{"compound": "trigonal SnGe3C2", "space_group": "P3m1", "system": "+0.8% isotropic strain within the (0001) plane", "method": "r2SCAN", "lowest zone-centre optic mode frequency (negative when imaginary) [cm^-1]": 71.78}
{"compound": "tetragonal Hf3RuCd2", "space_group": "P4/mmm", "method": "HSE06", "remark": "doubtful: it includes the strain energy of another functional's geometry", "ΔE_f [eV per atom]": -0.27}
{"compound": "La2RhSe", "space_group": "R-3m", "method": "r2SCAN", "ΔE_f [eV per atom]": -1.48}
{"compound": "cubic ScMnCo4", "space_group": "F-43m", "method": "HSE06", "magnetization M [Bohr magnetons per atom]": 1.75}
{"compound": "CuAu-type CuInS2", "system": "+3% isotropic strain within the (110) plane", "method": "LDA", "remark": "without LO-TO splitting", "highest Γ-point phonon frequency [cm^-1]": 309, "expt.": "unstrained CuInS2 (I-42d): highest zone-centre phonon = 328 cm⁻¹ (infrared spectroscopy)"}
{"compound": "tetragonal Zr3AgZn2", "space_group": "P4/mmm", "system": "+0.8% isotropic strain within the (001) plane", "method": "r2SCAN", "strain perpendicular to the (001) plane [%]": -1.203}
{"compound": "tetragonal Ta2NbRu", "space_group": "P4/mmm", "method": "HSEsol+SOC", "density of electronic states g(E) within roughly 0.2 eV on either side of the Fermi level [states/eV per atom]": 0.375, "mean Fermi speed [10⁵ m/s]": 6.788}
{"compound": "orthorhombic Cs2PdS2", "space_group": "Immm", "method": "PBEsol", "remark": "doubtful", "effective mass of electrons [m_0]": 1.11}
{"compound": "orthorhombic TiNbRu3Ga", "space_group": "Amm2", "method": "PBEsol", "lowest zone-centre optic mode frequency (negative when imaginary) [cm^-1]": 125.6}
{"compound": "tetragonal Ba2Lu2O5", "space_group": "P4/mmm", "method": "mBJ", "hole eff. mass (directional harmonic avg.) [m_0]": 2.059}
{"compound": "Ge3Pb3C2", "space_group": "Cm", "method": "r2SCAN+SOC", "density of electronic states g(E) within roughly 0.2 eV on either side of the Fermi level [states/eV per atom]": 0.268}
{"compound": "rhombohedral Au2PtZn4", "space_group": "R-3m", "method": "r2SCAN", "ΔE_f [eV per atom]": -0.33}